Simulation summary

KTaO3 in Pm-3m
functional: HSE06, corrected for spin-orbit coupling
computed band gap: 3.45 eV
experiment: band gap = 3.62 eV (perovskite, cubic, 286 K, second of two analyses, Faraday effect)

rhombohedral Li3Al2 in R-3m, No. 166
functional: r²SCAN+D4
volume: 16.0 Å³ per atom

tetragonal Tl6SeI4 in P4/mnc, No. 128
functional: r²SCAN
volume: 39.0 Å³ per atom
experiment: volume = 37.04 Å³/atom (diffraction)

rock-salt NaCl in Fm-3m
functional: GGA-PBEsol
lattice constant a: 5.606 Å
experiment: a = 5.64 Å

tetragonal GdAg2 in I4/mmm, No. 139
functional: r²SCAN+D3
remark: in its own antiferromagnetic order
net magnetic moment: 0.00 μB per atom

hexagonal ReB4 in P63/mmc, No. 194
functional: vdW-DF2
elastic constant C33: 914 GPa
elastic constant C44: 131 GPa
elastic constant C66: 211 GPa

zinc-blende AlP
functional: PBE+D3
electronic permittivity: 8.08
experiment: electronic permittivity = 7.56

Cu3Au-type HfRh3
functional: r²SCAN0
volume: 14.7 Å³ per atom
experiment: volume = 14.96 Å³/atom (diffraction)

D022 TaAl3 in I4/mmm
functional: optB88-vdW
lattice constant a: 3.854 Å
lattice constant c: 8.568 Å
experiment: a = 3.84 Å (tI8)

cubic BSb in F-43m, No. 216, at the r2SCAN geometry
functional: r²SCANh
computed band gap: 1.28 eV

cubic Bi12TiO20 in I23, No. 197
functional: HSE06
isotropic shear modulus: 26.6 GPa
isotropic Young's modulus: 68.9 GPa
isotropic Poisson's ratio: 0.294
elastic constant C11: 117 GPa
elastic constant C12: 24.9 GPa
elastic constant C13: 24.9 GPa
experiment: C11 = 112 GPa (295 K, piezoelectric resonance), C12 = 28 GPa (295 K)

L12-ordered Fe3Pt
functional: MS2
formation energy: -0.12 eV per atom

Cu3SbSe4 in I-42m
functional: LAK
formation energy: -0.27 eV per atom
experiment: formation enthalpy = -178.6 kJ/mol (298 K, EMF)

L12 PdAu3 in Pm-3m, No. 221
functional: r²SCANh
lattice constant a: 4.064 Å

MgSiO3 ilmenite
functional: MS2
volume: 8.8 Å³ per atom
experiment: volume = 8.75 Å³/atom (diffraction)

C15 RbBi2
functional: B3LYP
formation energy: -0.26 eV per atom